Q: What does DFT-PBEsol give for orthorhombic SnS [#62] (-2.4% biaxial strain parallel to (010))?
A: The lattice constant a is 10.87 Å, the lattice constant b is 4.053 Å, the lattice constant c is 4.127 Å, the density is 5.507 g/cm³, the mean distance to the nearest neighbour is 2.606 Å and the shortest distance from Sn to its first shell of neighbours is 2.606 Å.
When SnS (Pnma) is measured, a = 11.201, b = 3.988, c = 4.332 Å (powder XRD, on the paper's own axes). When unstrained SnS (orthorhombic, Pnma) is measured, the density is 5.08 g/cm³.

Q: What does DFT-PBEsol give for ScTaInC [P-3m1] (P3m1 order with 0% unlike pairs)?
A: The density of states within about 0.4 eV of the Fermi level is 0.409 states/eV per atom and the energy relative to the P-6m2 order is 85.89 meV/atom.

Q: What does DFT-r2SCAN give for tetragonal Ca2LaCP [#99] (-1.5% biaxial strain parallel to (001))?
A: The energy relative to the unstrained cell is 3.221 meV/atom and the mean in-plane stress, positive in tension is -1.339 GPa.

Q: What does DFT-PBE give for monoclinic HfTiSiGe [#6]?
A: The energy of formation is -0.68 eV/atom.

Task: estimate the DFT-r2SCAN result for cubic BaCd [#221].
Answer: density of states within about 0.2 eV of the Fermi level 0.732 states/eV per atom and mean Fermi velocity 6.226 10⁵ m/s

Q: What does CHGNet 0.3.0 (machine-learned potential) give for KSbO3 [R-3]?
A: The shear modulus (Hill average) is 27.45 GPa, the Young's modulus (Hill average) is 72.77 GPa, the elastic constant C11 is 128.8 GPa, the elastic constant C12 is 61.15 GPa, the elastic constant C13 is 43.43 GPa and the elastic constant C33 is 89.15 GPa.

Task: estimate the DFT-PBEsol result for rhombohedral Al2NP [#160] (-1.2% biaxial strain parallel to (0001)).
Answer: volume 14.7 Å³/atom

Q: What does DFT-PBE give for trigonal ordered HgS0.5Te0.5 [#156] (uniaxially strained by +2% along [0001], zero transverse strain)?
A: The energy relative to the unstrained cell is 2.770 meV/atom and the uniaxial stress, positive in tension is 1.363 GPa.

Task: estimate the DFT (LDA) result for 2H-SnS2 [P-3m1] (remark: doubtful: it includes the strain energy of another functional's geometry).
Answer: energy relative to the P63mc structure -0.92 meV/atom

Q: What does DFT (LDA) give for rhombohedral CsAuF2 [#166] (remark: doubtful: it relaxed to a cell whose proportions differ from the given one's by over 8%)?
A: The volume is 17.8 Å³/atom.

Task: estimate the DFT-PBEsol result for hcp Ni ([1-100] axis strained uniaxially by -1.6%).
Answer: density of states within about 0.2 eV of the Fermi level 1.964 states/eV per atom, spin polarisation near the Fermi level -82.95 %, largest spin moment on one atom 0.640 μB, energy relative to the unstrained cell 2.446 meV/atom and uniaxial stress, positive in tension -4.705 GPa
Measurements on unstrained Ni (fcc, Fm-3m) find an ordered moment of 0.6 μB (for Ni, 0 K, neutron diffraction).

Q: What does SevenNet-l3i5 (machine-learned potential) give for ZrSi2-type HfSi2?
A: The energy of formation is -0.57 eV/atom.

Task: estimate the PBE0@PBE result for monoclinic ordered Ga0.75Al0.25N [#8] (Cm-type order, 33% pairs of dissimilar atoms).
Answer: computed band gap 3.95 eV
When Ga0.75Al0.25N (alloy) is measured, the optical gap is 4.2 eV (film, nanostructure, 10 K, approximate absorption edge, waveguide layer in GaN quantum dot heterostructure, photoluminescence excitation).

Task: estimate the HSE06@PBE result for 3R-MoSe2 (+1% biaxial strain parallel to (0001)).
Answer: computed smallest direct gap 1.901 eV
In the lab, unstrained MoSe2 (P63/mmc) shows a smallest direct gap of 1.54 eV (spectroscopic ellipsometry).

Task: estimate the DFT-r2SCAN result for SiO2 [P6222] (at 2 GPa).
Answer: computed smallest direct gap 6.275 eV
In the lab, SiO2 (P42/mnm) at ambient pressure shows an optical gap of 8.75 eV (single crystal, 290 K, optical absorption threshold).

Q: What does r²SCAN+D3(BJ) give for hexagonal WReS2Se2 [#187]?
A: The volume is 18.8 Å³/atom.

Q: What does PBE+U give for orthorhombic Tl2MnGaF7 [#74]?
A: The largest spin moment on one atom is 4.680 μB.

Q: What does Stillinger-Weber (force field) give for Hg4ZnSe5 [I-4m2]?
A: The shear modulus (Hill average) is 19.89 GPa, the Young's modulus (Hill average) is 53.16 GPa, the elastic constant C11 is 85.98 GPa, the elastic constant C12 is 34.53 GPa, the elastic constant C13 is 43.09 GPa and the elastic constant C33 is 74.13 GPa.

Task: estimate the DFT-PBEsol result for orthorhombic Pb2ZrTiO6 [#38].
Answer: volume 13.5 Å³/atom

Task: estimate the PBE0@PBE result for trigonal GaAl2PAs2 [#156] (ε_biax = +2% in the (0001) plane, all other strains zero).
Answer: computed band gap 2.59 eV

Q: What does DFT-PBEsol give for orthorhombic HfPtSi [#62] ([001] axis strained uniaxially by +1.5%)?
A: The longest distance from Si to its first shell of neighbours is 2.820 Å and the mean transverse strain is -0.446 %.

Task: estimate the GFN1-xTB (tight binding) result for Mo6AgS8 Chevrel phase ([1-100] axis strained uniaxially by +0.75%) (remark: doubtful: the cells may differ in a second way, such as a distortion that only some of them made, so their differences needn't come from the stated change).
Answer: density of states within about 0.4 eV of the Fermi level 0.683 states/eV per atom, energy relative to the unstrained cell -2.712 meV/atom and uniaxial stress, positive in tension -0.327 GPa

Task: estimate the WC result for monoclinic CdInS2Cl [#10].
Answer: computed band gap 0.67 eV

Task: estimate the DFT-PBEsol result for tetragonal LaOCl [#129].
Answer: static permittivity 15.5
When LaOCl (P4/nmm) is measured, the static permittivity is 10.8 (nanostructure, along c).